Computed values

crystal & symmetry & system & method & remark & volume [Å³ per atom] & experiment \\
\hline
antimony sulfoiodide & Pnma, orthorhombic & uniaxial strain ∥ [001]: +2.25% & PBE+D3(BJ) & - & 29.2 & unstrained SbSI (Pnma): volume = 29.49 Å³/atom (diffraction) \\
rutile-type silica & - & - & PET-OMat-S (machine-learned potential) & - & 8.0 & volume = 7.75 Å³/atom (diffraction) \\
Ti2WAl5 & Pmm2 & -1% biaxial strain in the (001) plane & PET-OMat-S (machine-learned potential) & - & 15.6 & - \\
ErTaC2 & R-3m, rhombohedral & - & PBEsol & - & 12.4 & - \\
Ta3Mo2C5 & Immm, orthorhombic & (100)-plane biaxial strain: +2% & PBE & - & 11.2 & - \\
FeCoPtNi & Pmmm, orthorhombic & (001)-plane biaxial strain: +0.75% & EAM (force field) & - & 11.8 & - \\
ordered SrHf0.5Ti0.5O3 & P4/mmm, tetragonal & under 3 GPa pressure & PBEsol & - & 12.6 & - \\
TiCo & Pm-3m, cubic & (001)-plane biaxial strain: +1.5% & LDA & doubtful & 12.3 & - \\
GeSb2SeTe3 & Imm2, orthorhombic & - & PBEsol & - & 30.1 & - \\
CuPt-ordered InAs0.5Sb0.5 & - & - & r2SCAN & - & 31.8 & - \\
Co & Fm-3m & - & EAM (force field) & - & 11.2 & volume = 11.13 Å³/atom (diffraction) \\
MgCu3O4 & Amm2, orthorhombic & - & PBEsol & - & 11.9 & - \\
ordered Sn0.5Ge0.5Se0.5Te0.5 & Pmn2_1, orthorhombic & uniaxial strain ∥ [100]: +0.75% & rev-vdW-DF2 & - & 28.0 & - \\
ScInO3 & R3c, rhombohedral & - & LDA & - & 11.9 & - \\
BiTiO3 & Pm-3m & at 4 GPa & PET-OMat-S (machine-learned potential) & - & 12.2 & - \\
ordered Ba0.5Sr0.5ZrO3 & Amm2, orthorhombic & input geometry with Cm symmetry & PBE & - & 14.9 & - \\
hcp tin & P6_3/mmc, hexagonal & - & r2SCAN & - & 27.0 & Sn (I41/amd): volume = 27.06 Å³/atom (298 K, diffraction) \\
InZnSiN3 & Cc, monoclinic & (001)-plane biaxial strain: +2.4% & MACE-MPA-0 (machine-learned potential) & - & 12.5 & - \\
Ni2WSn & Fm-3m & - & PBEsol & - & 13.9 & - \\
Mo6SbS8 & R-3 & +1.5% biaxial strain in the (0001) plane & r2SCAN & - & 18.9 & - \\
MoSSe & P-6m2 & -1% uniaxial strain along [11-20] & PBE+D3(BJ) & - & 18.3 & - \\
WAl3 & I4/mmm, tetragonal & - & PBEsol & - & 15.0 & - \\
ordered Mg0.5Zn0.5Cl2 & C2/m, monoclinic & (100)-plane biaxial strain: +1.6% & MACE-MPA-0+D3(BJ) (machine-learned potential) & - & 21.9 & - \\
ordered Sn0.5Ge0.5O2 & Pmn2_1, orthorhombic & uniaxial strain ∥ [100]: -2% & PBEsol & - & 10.7 & - \\